compound, space group, system, method, remark, result, lab value
InTe (1 0 1) surface, I4/mcm, d_slab = 8.1 Å, WC, -, VBM depth below vacuum 4.2 eV, -
AgCrSe2, R3m, under +1% of biaxial strain in the (0001) plane, HSEsol, -, calculated largest Eg near the Fermi energy 1.068 eV; calculated HOMO-LUMO gap 1.068 eV; largest single-site spin moment (m_max) 3.055 μB, "unstrained AgCrSe2 (R3m): ordered moment = 2.7 μB (for Cr, neutron diffraction); unstrained AgCrSe2 (ordered layered phase, R3m): band gap = 0.5 eV (single crystal, optical conductivity from reflectivity)"
TaVNb2Se10, Pm, -, PET-MAD-S 1.6 (machine-learned potential), -, highest Γ-point phonon frequency of the simulation cell 400.3 cm⁻¹, -
Mn6MgInC2, Fm-3m, -, PET-OMat-S (machine-learned potential), -, volume 12 Å³/atom, -
FePt2Hg, P4/mmm, "(110) surface, 4.1 Å film", r²SCAN, "doubtful: differences from other cells or methods may come from unequal k-meshes, smearings or other settings", largest single-site spin moment (m_max) 3.531 μB, -
VS2, P4_2/mnm, -, PBEsol, -, calculated band-gap energy 0.0 eV, -
VSe2, -, "niobium-on-vanadium substitution in a sheet, with 25% niobium and +1.5% equibiaxial strain in the sheet plane", PBEsol, not the ground state, WF 5.0 eV, -
Sb4S3Te3 (0 1 0) surface, C2/m, d_slab = 4.1 Å, PW91, -, calculated Eg (direct) 1.702 eV, -
ZnHgSeTe, R3m, "(11-20) surface, 8.6 Å film", HSE06, -, electron affinity χ 3.9 eV, -
MoReS4, Pmma, "two-dimensional structure, 1L", r²SCAN, -, mean density of states in a window of roughly ±0.2 eV centred on EF 0.483 states/eV per atom, -
gray tin (Sn), -, -, PBE, -, mean density of states in a window of roughly ±0.4 eV centred on EF 0.080 states/eV per atom; highest Γ-point phonon frequency of the simulation cell 174.9 cm⁻¹, -
Ge3Si2, Cm, "neutral vacant silicon site (site 2 of 4), silicon-rich, 30 atoms/cell", AM05, doubtful: it includes the strain energy of another functional's geometry, E_form 2.4 eV, -
CuBiOTe (1 0 0) surface, P4/nmm, d_slab = 6.1 Å, PBE, -, average distance from each atom to its closest neighbor 2.389 angstrom; extent of the slab's atomic coordinates along the surface normal 4.536 angstrom; min. internuclear distance 2.177 angstrom, -
HfTiO4 (1 0 0) surface, I-4m2, d_slab = 5.8 Å, HSE06, -, calculated band-gap energy 4.1 eV, "HfTiO4 (orthorhombic, Pbcn): optical gap = 3.42 eV (film, as deposited, indirect allowed transition, XPS Hf:Ti 0.48:0.52, optical absorption)"
CoFe (1 1 0) surface, Pm-3m, d_slab = 7.8 Å, revPBE, -, net magnetization 2.2 μB/atom, -
MnP, -, "film with its surfaces parallel to the (100) planes, roughly 8 Å in thickness, outermost P sites occupied by Te", r²SCAN, -, mean density of states in a window of roughly ±0.2 eV centred on EF 0.461 states/eV per atom; electron spin polarization in an energy window around EF -28.95 %; largest single-site spin moment (m_max) 3.080 μB, -
Cr, Im-3m, "(001) surface, 12.7 Å film", vdW-DF2, doubtful, mean density of states in a window of roughly ±0.2 eV centred on EF 0.527 states/eV per atom; electron spin polarization in an energy window around EF 12.80 %; largest single-site spin moment (m_max) 2.631 μB, -
PdNiSi2, Pmc21, "(010) surface, 11.7 Å film", PBEsol, -, WF 4.4 eV, -
LaTiGe2, Cmcm, "neutral vacant titanium site, 32-atom supercell", PBEsol, -, mean outward NN displacement Δr around the defect -0.041 angstrom; maximum atomic displacement in the host lattice 0.053 angstrom, -
Ta2MoCo9, R3m, -, SevenNet-l3i5 (machine-learned potential), -, formation energy -0.2 eV atom⁻¹, -
Sb2SSeI2, P21/m, "Ti substituting for Sb (3-fold site), 1 in 8", r2SCAN+rVV10, doubtful: it includes the strain energy of another functional's geometry, ΔE_sub -1.9 eV, -
Th2CoAu3, P-6m2, -, r²SCAN, -, net magnetization 0.2 μB/atom, -
PbSnSTe (11-20) surface, R3m, d_slab = 6.5 Å, PBEsol, -, γ_surf 0.4 J/m², -
GeSe2, -, sheet, LDA, -, VBM depth below vacuum 4.7 eV, -
Lu2TaNbO8, P2, "bromine-on-oxygen substitution (site 1 of 4), 1 out of 16", PBE, -, calculated largest Eg near the Fermi energy 3.286 eV; calculated HOMO-LUMO gap 0.341 eV, -
InGaAlAs3, Imm2, "(010) surface, 8.2 Å film", PBEsol, -, calculated band-gap energy 0.9 eV, -
iridarsenite (IrAs2), -, "(0 0 1) surface plane, d_slab = 5.7 Å", PBE, doubtful: so small a gap may close between the k-points, calculated band-gap energy 0.0 eV, "bulk IrAs2 (arsenopyrite type, P21/c): optical gap = 1.0 eV (powder, 298 K, approximate value, diffuse reflectance)"
Pb2Cd2SeS3, I4/mmm, -, PBE, doubtful: it includes the strain energy of another functional's geometry, formation energy -0.5 eV atom⁻¹, -
WMoO4, Cmmm, -, PET-OMAD-S (machine-learned potential), -, lowest ω_opt(Γ) (< 0 if imaginary) 129.2 cm⁻¹, -
FeCoPtNi, Cm, -, PBE, doubtful: it includes the strain energy of another functional's geometry, formation energy 0.0 eV atom⁻¹, -
rock-salt InN, -, "silicon-on-nitrogen substitution, 1 out of 16", r²SCAN, -, largest single-site spin moment (m_max) 0.116 μB, -
MnSiN2, Pna21, "Bi substituting for Si, 1 in 8", PBE, -, a-axis lattice constant 5.333 angstrom; lattice constant b 6.473 angstrom; cell length c 5.209 angstrom; average of the 4 shortest interatomic distances from the doping site 2.252 angstrom; volumetric strain based on volume per atom 4.657 %, -